Calculated properties

| Crystal | Symmetry | System | Method | Remark | Result | measured |
|---|---|---|---|---|---|---|
| Mg2CdO3 | Cc | neutral H interstitial (H_i), simulation box of 36 atoms | HSE06 hybrid DFT | - | calculated widest band gap in the vicinity of the Fermi level 2.891 eV; calculated E_LUMO − E_HOMO 0.000 eV | - |
| ordered W0.5Mo0.5Se1.5Te0.5 | Pmm2 | neutral Se self-interstitial (Se_i), simulation box of 24 atoms | DD-RSH-CAM | doubtful: the cells may differ in a second way, such as a distortion that only some of them made, so their differences needn't come from the stated change | calculated widest band gap in the vicinity of the Fermi level 0.689 eV; calculated E_LUMO − E_HOMO 0.689 eV | - |
| SiBi4Te7 | P-3m1 | Bi-site Pb (Pb_Bi) (site 1 of 2), site fraction 1/16 | HSE06 hybrid DFT | - | calculated widest band gap in the vicinity of the Fermi level 0.779 eV; calculated E_LUMO − E_HOMO 0.000 eV | - |
| BaLaAgS3 | Cmcm | S-site Bi (Bi_S) (5-fold site), site fraction 1/18 | B3PW91 | doubtful | calculated widest band gap in the vicinity of the Fermi level 0.957 eV; calculated E_LUMO − E_HOMO 0.957 eV | - |
| MgZn6O7 | R3m | neutral Zn vacancy (site 1 of 6), 42-atom cell | HSE06 hybrid DFT | - | calculated widest band gap in the vicinity of the Fermi level 1.681 eV; net magnetic moment of the simulation cell (spin only) 2 μ_B; largest local spin magnetic moment μ_spin 0.586 μ_B | - |
| α-CaF2 | - | Ca-site Ru (Ru_Ca), site fraction 1/8 | HSE06 hybrid DFT | doubtful | calculated widest band gap in the vicinity of the Fermi level 2.101 eV | undoped CaF2 (Fm-3m): band gap 12.0 eV |
| Sr2SnI6 | R-3m | Sn-site Bi (Bi_Sn), site fraction 1/4 | HSE06+D3(BJ) | - | calculated widest band gap in the vicinity of the Fermi level 1.513 eV; calculated E_LUMO − E_HOMO 0.000 eV | - |
| B5N4P | Imm2 | neutral B vacancy (V_B) (next to 2 N and 2 P), simulation box of 70 atoms | r2SCAN+rVV10 | doubtful: the cell isn't fully relaxed | calculated widest band gap in the vicinity of the Fermi level 1.933 eV; calculated E_LUMO − E_HOMO 0.000 eV | - |
| Ag2SiTe3 | Cm | Hg substituting for Ag, 1 in 12 | r2SCAN meta-GGA | - | calculated widest band gap in the vicinity of the Fermi level 0.541 eV; calculated E_LUMO − E_HOMO 0.000 eV | - |
| HP-Bi2O3 | P31c | Cd substituting for Bi (5-fold site), 6.25% Cd | vdW-DF2 | - | calculated widest band gap in the vicinity of the Fermi level 2.055 eV; calculated E_LUMO − E_HOMO 0.000 eV | undoped Bi2O3 (α): band gap 2.85 eV (indirect) |
| Na2SiTeO6 | R3 | Se substituting for Te, 1 in 4 | r2SCAN meta-GGA | - | calculated widest band gap in the vicinity of the Fermi level 3.850 eV; calculated E_LUMO − E_HOMO 3.850 eV | - |
| wurtzite InAs | - | In-site Bi (Bi_In), site fraction 1/18 | HSE06 hybrid DFT | - | calculated widest band gap in the vicinity of the Fermi level 0.365 eV; calculated E_LUMO − E_HOMO 0.365 eV; largest local spin magnetic moment μ_spin 0.000 μ_B | InAs (wurtzite, P63mc): band gap 0.44 eV (nanostructure, 300 K, polarized photocurrent spectroscopy) |
| RbK2Bi | P-6m2 | - | HSE06 hybrid DFT | - | calculated widest band gap in the vicinity of the Fermi level 0.384 eV; calculated E_LUMO − E_HOMO 0.384 eV | - |
| ordered In0.25Al0.75N | P21 | neutral antisite Al on the In sublattice (Al_In), simulation box of 32 atoms | HSE06 hybrid DFT | - | calculated widest band gap in the vicinity of the Fermi level 4.035 eV; calculated E_LUMO − E_HOMO 4.035 eV | - |
| BaZrO3 | I4/mcm | Ca substituting for Zr, 25% Ca | HSE06 hybrid DFT | - | calculated widest band gap in the vicinity of the Fermi level 4.177 eV; calculated E_LUMO − E_HOMO 0.000 eV; net magnetic moment of the simulation cell (spin only) 2 μ_B; largest local spin magnetic moment μ_spin 0.482 μ_B | undoped BaZrO3 (perovskite, Pm-3m): band gap 5.0 eV (powder, optical spectroscopy) |
| YGaF6 | Fm-3m | Y-site Lu (Lu_Y), site fraction 1/8 | HSE06 hybrid DFT | - | calculated widest band gap in the vicinity of the Fermi level 8.960 eV; calculated E_LUMO − E_HOMO 8.960 eV | - |
| MgMoN2 | P63/mmc | Ge substituting for Mg, 1 in 8 | TM | - | calculated widest band gap in the vicinity of the Fermi level 0.234 eV; calculated E_LUMO − E_HOMO 0.234 eV | - |
| ZnSnPAs | I212121 | - | r2SCAN+SOC | - | calculated widest band gap in the vicinity of the Fermi level 0.708 eV; calculated E_LUMO − E_HOMO 0.708 eV | - |
| Cs2AgCl3 | Pnma | neutral Cl vacancy (V_Cl) (site 1 of 3), simulation box of 48 atoms | HSEsol | - | calculated widest band gap in the vicinity of the Fermi level 2.769 eV; calculated E_LUMO − E_HOMO 1.119 eV; net magnetic moment of the simulation cell (spin only) 1 μ_B; largest local spin magnetic moment μ_spin 0.228 μ_B | - |
| beta-HfMo2O8 | C2/c | Mo-site vanadium, site fraction 1/8 | HISS | - | calculated widest band gap in the vicinity of the Fermi level 3.392 eV; calculated E_LUMO − E_HOMO 3.392 eV; net magnetic moment of the simulation cell (spin only) 1 μ_B; largest local spin magnetic moment μ_spin 0.833 μ_B | - |
| ZrNbO4F | P2221 | Ta substituting for Zr, 1 in 4 | GGA-PBEsol | - | calculated widest band gap in the vicinity of the Fermi level 2.975 eV; calculated E_LUMO − E_HOMO 0.000 eV | - |
| ZnSiO3 | R3m | O-site N (N_O) (site 1 of 3), x_N = 8.33% | PBE0 | - | calculated widest band gap in the vicinity of the Fermi level 3.255 eV; calculated E_LUMO − E_HOMO 3.255 eV; net magnetic moment of the simulation cell (spin only) 1 μ_B; largest local spin magnetic moment μ_spin 0.590 μ_B | - |
| Ca3BPO3 | P63/mmc | - | CAM-B3LYP | - | calculated widest band gap in the vicinity of the Fermi level 5.998 eV; calculated E_LUMO − E_HOMO 5.998 eV | - |
| alpha-NiMoO4 | - | Ni-site Pd (Pd_Ni) (site 2 of 2), site fraction 1/4 | HSE06 hybrid DFT | - | calculated widest band gap in the vicinity of the Fermi level 2.369 eV; calculated E_LUMO − E_HOMO 2.369 eV; net magnetic moment of the simulation cell (spin only) 8 μ_B; largest local spin magnetic moment μ_spin 1.744 μ_B | undoped NiMoO4 (C2/m): optical gap 2.81 eV (powder, UV-Vis diffuse reflectance) |
| ordered Cd0.8Zn0.2S0.8Te0.2 | Cm | neutral Cd vacancy (V_Cd) (site 1 of 4), simulation box of 30 atoms | DFT-LDA | doubtful | calculated widest band gap in the vicinity of the Fermi level 0.398 eV | - |
| GaAl5P5As | Pm | P-site Ge (Ge_P) (site 3 of 5), site fraction 1/10 | HSE06 hybrid DFT | - | calculated widest band gap in the vicinity of the Fermi level 1.045 eV; calculated E_LUMO − E_HOMO 0.000 eV | - |
| YScInN3 | P2/m | N-site P (P_N) (next to 3 In, 1 Sc and 2 Y), site fraction 1/12 | HSE06 hybrid DFT | - | calculated widest band gap in the vicinity of the Fermi level 2.018 eV; calculated E_LUMO − E_HOMO 2.018 eV | - |
| YMg7C8N16 | C2/m | dopants on nearby sites | HSE06 hybrid DFT | - | calculated widest band gap in the vicinity of the Fermi level 4.135 eV; calculated E_LUMO − E_HOMO 0.434 eV | - |
| Lu2ScAlO6 | C2/m | - | r2SCAN+D3(BJ)-ATM | - | calculated widest band gap in the vicinity of the Fermi level 4.556 eV; calculated E_LUMO − E_HOMO 4.556 eV | - |
| Fr2LaAgBr6 | Fm-3m | neutral La self-interstitial (La_i), simulation box of 40 atoms | DFT-LDA | doubtful: the moment doesn't fit the electron count, so bands are partly filled on this k-mesh | calculated widest band gap in the vicinity of the Fermi level 2.092 eV; calculated E_LUMO − E_HOMO 0.000 eV | - |
| ZnAs2F12 | P-1 | F-site Br (Br_F) (site 6 of 6), site fraction 1/36 | M05-2X | - | calculated widest band gap in the vicinity of the Fermi level 6.785 eV; calculated E_LUMO − E_HOMO 6.785 eV | - |
| chalcopyrite ZnSnAs2 | I-42d | Mn substituting for Sn, 1 in 10 | B3LYP | doubtful | calculated widest band gap in the vicinity of the Fermi level 0.608 eV | undoped ZnSnAs2 (I-42d): band gap 0.7 eV |